{"compound": "Cu2TiO4 (copper titanium oxide)", "space_group": "I41/amd", "method": "r2SCAN+U", "computed Eg^dir [eV]": 2.18}
{"compound": "Hf3O (hafnium oxide)", "space_group": "R-3c", "system": "(0001) slab", "method": "r2SCAN meta-GGA", "surface formation energy [J m-2]": 2.02}
{"compound": "GaAl3As4 (gallium aluminum arsenide)", "space_group": "P-4m2", "method": "r2SCAN meta-GGA", "net magnetic moment μ [μB/atom]": 0.00}
{"compound": "TiVO3 (titanium vanadium oxide)", "space_group": "R-3", "method": "r2SCAN meta-GGA", "net magnetic moment μ [μB/atom]": 0.00}
{"compound": "SnCd2SiAs4", "space_group": "I-4", "system": "temperature: 300, grain: 50", "method": "Boltzmann equation in PET-MAD, on a structure that the potential relaxed and DFT didn't", "proportion of lattice thermal conductivity due to interband phonon tunnelling at 300 K (Boltzmann transport, machine-learned interatomic potential) [%]": 1.01, "fractional four-phonon scattering rate Γ4/Γ_tot of heat-carrying phonons at 300 K from the Boltzmann transport equation (BTE) using an ML interatomic potential [%]": 12.2, "phonon mean-free-path at a normalised accumulated thermal conductivity of 0.5 at 300 K (Peierls–Boltzmann equation, ML interatomic potential) [nm]": 205.3, "MLIP lattice thermal conductivity in the a direction at 300 K from the phonon BTE [W/mK]": 6.84, "lattice thermal conductivity along the b axis at 300 K from the Boltzmann transport equation with a machine-learning potential [W/mK]": 6.84, "lattice thermal conductivity along the c axis at 300 K (BTE, MLIP) [W/mK]": 6.29}
{"compound": "Tl2TeCl6", "space_group": "Fm-3m", "method": "r2SCAN+rVV10", "cell volume per atom [Å³/atom]": 27.8, "measured": "volume = 28.68 Å³/atom (diffraction)"}
{"compound": "Ge3W4S11", "space_group": "P-3", "method": "r2SCAN+rVV10", "E_form [eV per atom]": -0.69}
{"compound": "θ-aluminium oxide", "system": "temperature: 300", "method": "r2SCAN meta-GGA", "largest principal value of the r2SCAN BTE lattice thermal conductivity tensor at 300 K [W/mK]": 49.69, "isotopically pure average lattice thermal conductivity at 300 K (r2SCAN, BTE) [W/mK]": 37.94, "four-phonon scattering fraction for heat-carrying modes at 300 K from the Boltzmann transport equation with r2SCAN [%]": 3.3, "cutoff MFP giving half of the total lattice thermal conductivity at 300 K by the BTE with the r2SCAN meta-GGA [nm]": 51.5, "BTE-calculated LTC along the a axis at 300 K using r2SCAN [W/mK]": 28.24, "κ_lat,b (300 K, BTE, r2SCAN) [W/mK]": 49.69, "measured": "Al2O3 (corundum, R-3c): thermal conductivity = 0.3 W/(cm K) (in the basal plane, 298 K)"}
{"compound": "ZnBe4Te5", "space_group": "P3m1", "method": "r2SCAN meta-GGA", "net magnetic moment μ [μB/atom]": 0.00}
{"compound": "lithium scandium tetrafluoride (LiScF4)", "space_group": "I41/a", "method": "r2SCAN meta-GGA", "cell volume per atom [Å³/atom]": 10.3}
{"compound": "Pb2I3Cl", "space_group": "Pmn21", "method": "rev-vdW-DF2", "net magnetic moment μ [μB/atom]": 0.00}
{"compound": "CaAl3NO2F12", "space_group": "C2/m", "method": "HSE06 hybrid DFT", "computed Eg^dir [eV]": 5.59}